Calculated properties

Hg3Se2Sn2Te3 (No. 160) / DFT (r2SCAN) (remark: without LO-TO splitting) / highest zone-center phonon: 148 cm-1
Bi2Ge3Se2Te4 (No. 160) / LDA+SOC / calculated band gap: 0.00 eV
lithium mercury nitride Li4HgN2 (No. 166) / DFT-PBEsol / lowest optical phonon at the zone centre (negative if imaginary): 153.4 cm⁻¹ / mean electronic relative permittivity: 6.485 / mean lattice thermal conductivity at 300 K: 5.471 W/(m K) / lattice thermal conductivity across the c axis at 300 K: 4.383 W/(m K) / lattice thermal conductivity along the c axis at 300 K: 7.645 W/(m K) / mean lattice thermal conductivity at 300 K with a single isotope of each element: 5.533 W/(m K)
SrMgAu2Zn2 intermetallic (No. 164) / DFT-PBEsol / volume: 20.6 Å³/atom
LuSb2O4Cl (P4/mmm), +0.8% biaxial strain in the (100) plane / r2SCAN+D3(BJ) (remark: without LO-TO splitting) / highest zone-center phonon: 578 cm-1
HfPt2 intermetallic (No. 139) / RPA@r2SCAN / formation energy: -1.07 eV/atom
rubidium gold iodide Rb3AuI2 (No. 139) / r2SCAN-L (remark: doubtful) / hole mass (harmonic mean over directions): 2.116 m_e
Hf2NbRh6Zn3 (Immm), -1.5% uniaxial strain along [010] / DFT-PBEsol / volume: 14.7 Å³/atom
PdNiAuIn intermetallic (No. 47) / AM05 (remark: doubtful) / mean Fermi velocity: 4.030 10⁵ m/s
copper gallium tin telluride CuGaSnTe4 (No. 82), at the lattice parameters of CuAlSnTe4 / DFT (r2SCAN) / lowest optical phonon at the zone centre (negative if imaginary): 54.73 cm⁻¹
vanadium germanide V5Ge (No. 65), at the lattice parameters of Nb5Ge / TPSS / density of states within about 0.2 eV of the Fermi level: 1.289 states/eV per atom
face-centered cubic Rh / DFT (r2SCAN) / volume: 13.8 Å³/atom [experiment: volume 13.75 Å³/atom (diffraction)]
B2Br5Cl (No. 6) / r2SCAN+D3(BJ) (remark: doubtful) / hole mass (harmonic mean over directions): 2.329 m_e
CuIn2PSe2 (No. 119) / hybrid DFT (HSE06) / electron effective mass: 0.08 m_e
lanthanum tin selenide La4SnSe3 (No. 139) / r2SCAN+D3(BJ) / volume: 30.0 Å³/atom
CN3RuTi3 (No. 160) / DFT (LDA) (remark: doubtful: it includes the strain energy of another functional's geometry) / formation energy: -1.38 eV/atom
Ba2GaAl intermetallic (No. 160), (0001) biaxial strain, ε = +1.5% / DFT-PBEsol / lowest optical phonon at the zone centre (negative if imaginary): 51.44 cm⁻¹
manganese osmium silicide MnOsSi4 (No. 123) / DFT-PBEsol / elastic constant C33: 444.9 GPa / elastic constant C44: 105.1 GPa / Poisson's ratio (Hill average): 0.238 / longitudinal speed of sound in a polycrystal: 7.034 km/s / transverse speed of sound in a polycrystal: 4.126 km/s / elastic Debye temperature: 569.8 K
AlBN2 (No. 115), uniaxial strain ∥ [100]: -4.5%, transverse dimensions constant / DFT-PBEsol / energy relative to the unstrained cell: 32.56 meV/atom / uniaxial stress, positive in tension: -30.20 GPa
copper silver chloride Cu3AgCl4 (No. 121) / RPA@r2SCAN / formation energy: -0.61 eV/atom
strontium magnesium sulfide Sr2MgS3 (No. 164) / DFT-PBEsol / volume: 23.3 Å³/atom
CdMg4SSe4 (I-4m2) / r2SCAN+D3(BJ) (remark: doubtful: it includes the strain energy of another functional's geometry) / formation energy: -1.36 eV/atom
Ca2SnGeTe4 (P2/m) / DFT (LDA) / electron effective mass: 0.18 m_e
Hf2TiRu3Al6 intermetallic (No. 44) / hybrid DFT (HSE06) / calculated band gap: 0.56 eV
RuPt5 intermetallic (No. 65) / PET-OMat-S (machine-learned potential) / volume: 15.3 Å³/atom
VReP2 (P-3m1) / r2SCAN-L / formation energy: -0.49 eV/atom
rhodium aluminum germanide RhAl6Ge2 (No. 189) / DFT (LDA) / volume: 15.9 Å³/atom
CdMg2S2Se (R3m), at 2 GPa / HISS / calculated smallest direct gap: 3.112 eV
potassium cadmium titanium oxide K2CdTiO4 (No. 82) / hybrid DFT (HSE06) / calculated smallest direct gap: 4.946 eV
SSn3Te5 (No. 146) / HSE06+D3(BJ) (remark: doubtful: it relaxed to a cell whose proportions differ from the given one's by over 8%) / formation energy: -0.20 eV/atom
AlAsGa3Sb3 (No. 156) / DFT-PBEsol / formation energy: -0.13 eV/atom
Hf2ZrCN2 (Fmmm) / optB86b-vdW / density of states within about 0.4 eV of the Fermi level: 0.234 states/eV per atom